Simulation summary

Q: What does r2SCAN+rVV10 give for monoclinic Ti2O3(OH)2·2H2O (P2_1/m)?
A: The average volume per atom is 8.4 Å³/atom.

Task: estimate the r²SCAN result for CaP (P-62m).
Answer: average volume per atom 24.1 Å³/atom

Task: estimate the PBEsol result for orthorhombic Li3NbO4 (Pmn2_1).
Answer: mass per unit volume 3.32 g/cm³

Task: estimate the r2SCAN, from the optical spectrum result for cubic BeRu2Zr (Fm-3m) (wavelength: 633, thickness: 10).
Answer: plasma frequency ωp of the free electrons 5.06 eV

Q: What does r2SCAN+rVV10, averaged at 300 K give for BaYCuTe3 (Cmcm)?
A: The ⟨mh*⟩ is 0.48 m₀.

Task: estimate the r²SCAN result for orthorhombic Al4LiRu3 (Pmmm).
Answer: E_f -0.64 eV per atom

Task: estimate the r²SCAN result for ZnAl2 (Pnma).
Answer: mass per unit volume 4.24 g/cm³, energy relative to competing phases 43 meV per atom, cohesive energy of the solid 2.84 eV per atom and density of states at the Fermi level 0.34 per eV per atom

Task: estimate the LDA result for tetragonal Nb2OsZr (P4_2/mmc).
Answer: average volume per atom 17.1 Å³/atom

Q: What does r2SCAN, from the elastic constants give for Be3Al3C3N (R3m)?
A: The longitudinal elastic wave velocity of the polycrystalline aggregate is 11.64 km/s, the polycrystalline transverse sound velocity is 7.21 km/s and the elastic Debye temperature is 1127 K.

Q: What does HSE06 give for tetragonal BeLiP (P4/nmm)?
A: The calculated minimum direct energy gap is 2.23 eV.

Q: What does r2SCAN, from the optical spectrum give for tetragonal Au5Ge5LiMg4 (I-4)?
A: The plasma frequency ωp of the free electrons is 6.01 eV.

Q: What does HSE06 give for triclinic Ba3GeHf3S10 (P-1)?
A: The calculated band gap is 1.85 eV.

Task: estimate the r²SCAN result for tetragonal CaP2RhRu (P4/nmm) (remark: the magnetic order is undecided).
Answer: magnetic moment 0.08 μ_B/atom

Q: What does r2SCAN+rVV10 give for cubic perovskite AuBr3Cs?
A: The average volume per atom is 30.9 Å³/atom.

Q: What does r2SCAN+rVV10 give for defect stannite In2Se4Zn?
A: The average volume per atom is 26.9 Å³/atom.
As measured, In2Se4Zn (I-4) has a volume of 26.60 Å³/atom (diffraction).

Q: What does r²SCAN give for tetragonal MgMo2Si4 (I4/mmm)?
A: The mass per unit volume is 5.40 g/cm³, the cohesive energy of the solid is 4.75 eV per atom and the density of states at the Fermi level is 0.164 per eV per atom.